First-principles data

Task: estimate the PET-OMAD-S (machine-learned potential) result for hexagonal ZnS (at 7.5 GPa).
Answer: K_0 109 GPa
Measurements on ZnS (P63mc) at ambient pressure find a bulk modulus of 76 GPa (single crystal).

Q: What does PET-MAD-S 1.6 (machine-learned potential) give for TiWIrAl (F-43m)?
A: The K_0 is 209 GPa.